Computed values

When AlPO4 (P3221) is measured, the volume is 12.88 Å³/atom (298 K, diffraction).
Q: What does CHGNet 0.3.0 (machine-learned potential) give for AlPO4 [P-421m]?
A: The volume is 8.2 A^3/atom.

Task: estimate the MACE-MPA-0+D3(BJ) (machine-learned potential) result for TiHfPb2O6 [Pmm2].
Answer: volume 13.6 A^3/atom